Ni3Cu6Sn2Bi (space group #156); HLE17; electronic DOS in a window of about ±0.4 eV centered on the Fermi energy 0.347 states/eV per atom
Ga2Al3BN6 (space group #146); PET-OMat-S (machine-learned potential); compression modulus 198 GPa
NiVO4 (space group #74), -1.2% (001) biaxial strain; GAM; electronic DOS in a window of about ±0.4 eV centered on the Fermi energy 0.434 states/eV per atom; spin polarisation in the vicinity of the Fermi level -14.85 %; largest single-site spin moment (m_max) 0.733 Bohr magnetons
La2AgAuO4 (space group P-1), -1% uniaxial strain along [010]; SCAN; calculated minimum direct energy gap 2.055 eV
PtAg (space group R-3m); r2SCAN; volume 16.1 Å3/atom
MnCoPt6Ni (space group Fmm2); PET-OMat-S (machine-learned potential); Voigt–Reuss–Hill shear modulus 92.82 GPa; VRH-averaged elastic modulus E 230.3 GPa; Poisson's ratio νH in the Hill approximation 0.241; speed of sound (longitudinal, polycrystalline) 3.931 km s⁻¹; transverse wave speed cT in a polycrystalline solid 2.298 km s⁻¹; Debye temperature ΘD from the average sound velocity 314.1 K
MgIn2SiO6 (space group #148), keeping the MgY2SiO6 lattice; PBEsol; reciprocal of the direction-averaged inverse hole effective mass 2.171 m0; Voigt–Reuss–Hill shear modulus 87.39 GPa; VRH-averaged elastic modulus E 220.3 GPa; second-order elastic constant C11 314.1 GPa; second-order elastic constant C12 120.7 GPa
Mo2WCo3AlGe2 (space group #6); r2SCAN; formation energy from the elements 0.05 eV/atom
Hg3Cu7 (space group C2/m); vdW-DF3-opt2 (remark: doubtful: it includes the strain energy of another functional's geometry); formation energy from the elements 0.15 eV/atom
In2PbCl2Br2 (space group #12); rVV10; reciprocal of the direction-averaged inverse hole effective mass 0.718 m0; Voigt–Reuss–Hill shear modulus 4.68 GPa; VRH-averaged elastic modulus E 13.05 GPa; Poisson's ratio νH in the Hill approximation 0.395; speed of sound (longitudinal, polycrystalline) 2.388 km s⁻¹
MgMnSi (space group #129), -1.2% axial strain in the [001] direction; PBEsol; strain energy per atom 1.014 meV atom⁻¹; longitudinal stress in uniaxial tension (+) or compression (−) -1.771 GPa
Pd3In (space group #225); MS2; volume 15.8 Å3/atom
SnPt2Se6 (space group #12), +1% axial strain in the [010] direction; HSE06+D3(BJ); calculated minimum direct energy gap 1.507 eV
C2H6Mg (space group #14); rVV10; reciprocal of the direction-averaged inverse hole effective mass 1.939 m0
CaLa2O4 (space group #227); SevenNet-0 (machine-learned potential); speed of sound (longitudinal, polycrystalline) 5.319 km s⁻¹; transverse wave speed cT in a polycrystalline solid 2.617 km s⁻¹; Debye temperature ΘD from the average sound velocity 328.9 K
W2Ru5Cu (space group #38); r2SCAN; compression modulus 314 GPa
1T-PdSe2, -1% axial strain in the [1-100] direction; PBEsol; volume 19.1 Å3/atom; vs observed: unstrained PdSe2 (Pbca): volume 21.20 Å³/atom (diffraction)
PbSnS2 (space group #38), +1% (001) biaxial strain; r2SCAN+rVV10; reciprocal of the direction-averaged inverse hole effective mass 0.220 m0; strain energy per atom 1.973 meV atom⁻¹; direction-averaged in-plane stress σip (positive for tension) 1.253 GPa
TiSe5 (space group #63); optB88-vdW (remark: doubtful: it includes the strain energy of another functional's geometry); formation energy from the elements -0.59 eV/atom
ZnV2O4 (space group I41/amd); MACE-MPA-0 (machine-learned potential); volume 11.2 Å3/atom; vs observed: ZnV2O4 (Fd-3m): volume 10.62 Å³/atom (diffraction)
LuFe10P2 (space group #129); PBE; formation energy from the elements -0.29 eV/atom
Co2Ag2Ir3 (space group Cm), +0.8% biaxial strain in the (001) plane; PBEsol; electronic DOS in a window of about ±0.2 eV centered on the Fermi energy 1.150 states/eV per atom; spin polarisation in the vicinity of the Fermi level -14.82 %; largest single-site spin moment (m_max) 1.703 Bohr magnetons; strain energy per atom 1.442 meV atom⁻¹; direction-averaged in-plane stress σip (positive for tension) 1.973 GPa
ScIn3AlN5 (space group #44); MACE-MPA-0 (machine-learned potential); compression modulus 129 GPa
Ga2Al2NAs3 (space group Cm); HSE06; volume 19.1 Å3/atom